Crystal & Symmetry & Case & Method & Remark & Result & lab value \\
\hline
trigonal LaYAl$_2$O$_6$ & P-3m1 & - & HSE06@PBE & - & computed band gap 5.04 eV & - \\
vacancy-ordered double perovskite K$_2$SnBr$_6$ & Fm-3m & under biaxial strain of -1.5% in the (110) plane & RPBE & - & volume per atom 36.1 Å^3/atom & - \\
orthorhombic Pb$_2$ScTaO$_6$ & Pmm2 & - & GW (G0W0 from PBE) & - & computed direct band gap 3.431 eV & - \\
monoclinic NbW$_3$O$_8$ & P2/m & - & PBEsol & - & mean density of states in a window of roughly ±0.4 eV centred on E$_F$ 0.363 states/eV per atom & - \\
PbFI & - & ultrathin sheet, in-plane strain: -1.5%, biaxial & r2SCAN & - & conduction band minimum below the vacuum level 4.04 eV & - \\
Hf2TaNbN4 & P3m1 & P3m1 order with 10% unlike pairs & PET-MAD-S 1.6 (machine-learned potential) & - & elastic modulus C$_{44}$ 169.3 GPa; max. Γ phonon freq. (computed cell) 662.1 cm⁻¹; configurational energy relative to the ordered P3m1 structure containing 20% unlike pairs 4.366 meV atom⁻¹; polycrystalline Poisson's ratio ν (Hill average) 0.203; isotropic aggregate V$_P$ 6.141 km s⁻¹; polycrystalline transverse sound velocity 3.748 km s⁻¹ & - \\
GaAl2PAs2 & I-4m2 & +3% biaxial strain in the (001) plane, other dimensions held & GW (G0W0 from PBE) & - & computed direct band gap 1.653 eV & - \\
monoclinic Li$_2$Fe$_3$TaO$_8$ & C2/m & - & PBE+U & - & largest single-site spin moment (m$_{max}$) 4.280 μ_B & - \\
monoclinic ordered Ta$_{0.6}$Nb$_{0.4}$C & Cm & - & PBEsol & - & ρ 11.57 g/cm³; mean nearest-neighbour distance 2.250 Å; unit-cell edge length a 12.58 Å; lattice parameter b 3.024 Å; length of lattice vector c 5.961 Å; conventional-cell β 94.03 ° & - \\
trigonal ordered In$_{0.5}$Al$_{0.5}$N & P3m1 & under 6 GPa & PBE & - & volume per atom 12.8 Å^3/atom & - \\
monoclinic Ta$_2$W$_2$Ge$_3$Si$_5$ & Pm & +1.2% uniaxial deformation along [001] & r2SCAN & - & volume per atom 14.7 Å^3/atom & - \\
galena (PbS) & Fm-3m & +2.4% uniaxial deformation along [001] & PBEsol & - & lowest optical phonon frequency at Γ (imaginary shown as negative) -30.97 cm⁻¹ & - \\
Au & - & under 4 GPa & PBEsol & - & unit-cell edge length a 4.051 Å; ρ 19.67 g/cm³; mean nearest-neighbour distance 2.865 Å; shortest Au–neighbor distance in the first coordination shell 2.865 Å; longest center-to-vertex distance in the Au coordination polyhedron 2.865 Å; volumetric change -2.135 % & Au (Fm-3m) at ambient pressure: density = 19.3 g/cm³ (pure); Au (fcc, Fm-3m) at ambient pressure: a = 4.078 Å \\
monoclinic Pt$_5$Te$_4$ & P2$_1$/c & - & PBEsol & - & volume per atom 21.3 Å^3/atom & - \\
BaCaHfTiO6 & I-4 & at 10 GPa & HSE06 & - & computed direct band gap 4.589 eV & - \\
orthorhombic CrNbO$_4$ & Imm2 & - & PBEsol & - & electron band mass 1.17 m_0 & - \\
monoclinic ordered ZnS$_{0.75}$Te$_{0.25}$ & Cm & - & PBE & - & enthalpy of formation -0.72 eV per atom & - \\
α-Ge$_3$N$_4$ & - & under biaxial strain of -0.8% in the (0001) plane & r2SCAN & - & lowest optical phonon frequency at Γ (imaginary shown as negative) 117.0 cm⁻¹; average high-frequency dielectric constant 4.752; long-wavelength index of refraction (isotropic average) 2.180; birefringence n$_∥$ − n$_⊥$ relative to the optic axis 0.007 & unstrained Ge3N4 (Fd-3m): refractive index = 2.4 (Brillouin scattering combined with laser ultrasonics) \\
monoclinic LuGa$_2$AlO$_6$ & Cm & - & PBEsol+D3(BJ) & - & electron band mass 0.31 m_0 & - \\
tetragonal CsRbCu$_2$Hf$_2$N$_4$ & I-42m & - & PBE & doubtful: the gap is so narrow that the bands may be inverted & electron band mass 0.30 m_0 & - \\
WGeSi & Cm & - & r2SCAN & - & mean density of states in a window of roughly ±0.4 eV centred on E$_F$ 0.151 states/eV per atom & - \\
Heusler MnNi$_2$Ge & - & - & PBEsol & - & volume per atom 11.7 Å^3/atom & - \\
tetragonal PbCd$_2$F$_6$ & I4/mmm & under biaxial strain of +3% in the (001) plane & PBEsol & - & elastic strain energy 12.40 meV atom⁻¹; mean in-plane stress σ$_∥$ (positive = tensile) 4.384 GPa & - \\
PbAl2ZrO6 & R32 & - & PBEsol & - & electron band mass 1.32 m_0 & - \\